Computed values

Formula; Space group; System; Theory; Volume [Å³/atom]; lab value
Sc2Ir2Zn; Immm; -; SG4; 17.3; -
MnPd3Zn4; P4/mmm; -; PBEsol; 13.5; -
Pt5PdZn4; P4/mmm; -; r2SCAN; 14.4; -
HfSnS2Te2; Imma; -; PBEsol; 26.6; -
SnPtS3Te; P3m1; under uniaxial strain of +0.8% in the [11-20] direction; r²SCAN+rVV10; 23.0; -
GaAl5P4As2; Cm; (001) biaxial strain, ε = -2%; r2SCAN; 20.7; -
CuTe5; Cmmm; -; r2SCAN; 30.8; -
GaAl4N2As3; I-4m2; -; PBEsol; 17.2; -
NbWRu2Ni4Si10; C2; external pressure of 3 GPa; r2SCAN; 14.1; -
zinc monoselenide; -; -; PBEsol; 22.4; volume = 22.55 Å³/atom (diffraction)
rubidium hexafluorotantalate(V); R-3m; -; r2SCAN; 17.4; -
Zn2Cd6S7Se; P3m1; -; PBEsol; 23.8; -
TaPtSi; F-43m; -; PET-OMat-S (machine-learned potential); 17.9; -
Ru5Au; P4/mmm; -; r2SCAN; 14.2; -
Mg6CdAl; P4/mmm; -; HSEsol; 21.0; -
CoAl2SO8; Cmmm; (001) biaxial strain, ε = -0.8%; PBEsol; 8.4; -